r2SCAN+rVV10 predicts that MgXe2 in P4/nmm, No. 129 has a cell volume per atom of 49.1 Å³ per atom.

r²SCAN gives Li8Nd7Ge10 in Cmmm, No. 65 a cell volume per atom of 20.4 Å³ per atom. In the lab, it shows a volume of 20.40 Å³/atom (200 K, diffraction).

r²SCAN predicts that Mg2NiIr3Si4 in P-4m2, No. 115 has a cell volume per atom of 15.1 Å³ per atom.

r2SCAN+rVV10 gives Y2InAs in R-3m, No. 166 a cell volume per atom of 27.0 Å³ per atom.

r²SCAN gives La2PdCu5 in Cmcm, No. 63 a cell volume per atom of 18.4 Å³ per atom.

r2SCAN+rVV10 predicts that PbIn2Br6 in R3, No. 146 has a cell volume per atom of 32.2 Å³ per atom.

r²SCAN gives Cu8Au2Ga in P-1, No. 2 a cell volume per atom of 12.9 Å³ per atom.

r2SCAN+rVV10 predicts that C14H9BrN2 in P21 has a cell volume per atom of 10.3 Å³ per atom.

r²SCAN predicts that CsNaSiF6 in P312, No. 149 has a cell volume per atom of 18.0 Å³ per atom.

r²SCAN gives Ca2Au6Ge in Fm-3m, No. 225 a cell volume per atom of 21.1 Å³ per atom.

r2SCAN+U predicts that Mg30CoFeO32 in P4/mmm, No. 123 has a cell volume per atom of 9.3 Å³ per atom.

r2SCAN+U predicts that NaHf2VF11 in C2/m, No. 12 has a cell volume per atom of 14.3 Å³ per atom. Measurements on it find a volume of 14.25 Å³/atom (diffraction).

r²SCAN predicts that BaCaTa2O7 in Immm, No. 71 has a cell volume per atom of 14.1 Å³ per atom.

r²SCAN predicts that MnZnSb in P21/m, No. 11 has a cell volume per atom of 18.9 Å³ per atom.

r2SCAN+rVV10 gives AgTeSe3 in C2/m, No. 12 a cell volume per atom of 28.4 Å³ per atom.

r²SCAN predicts that La3Ni7Au2 in R-3m, No. 166 has a cell volume per atom of 16.5 Å³ per atom.

r²SCAN gives Pd14CuAg in Amm2, No. 38 a cell volume per atom of 14.9 Å³ per atom.

r²SCAN predicts that KLuZnS3 in Cmcm has a cell volume per atom of 23.9 Å³ per atom.

r²SCAN gives Na2LiAgSe2 in Ibam, No. 72 a cell volume per atom of 20.9 Å³ per atom.

r²SCAN gives LiYZn2Ge2 in P-3m1, No. 164 a cell volume per atom of 17.6 Å³ per atom.

r²SCAN predicts that La2Zn5Pb in Cmcm, No. 63 has a cell volume per atom of 21.9 Å³ per atom. In the lab, it shows a volume of 21.98 Å³/atom (200 K, diffraction).

r²SCAN gives MnFeIr6 in P4/mmm, No. 123 a cell volume per atom of 13.9 Å³ per atom.

r²SCAN predicts that Ag3AuZn6 in P21/m, No. 11 has a cell volume per atom of 15.3 Å³ per atom.

r²SCAN predicts that Ti3Ta in Pmm2 has a cell volume per atom of 17.6 Å³ per atom.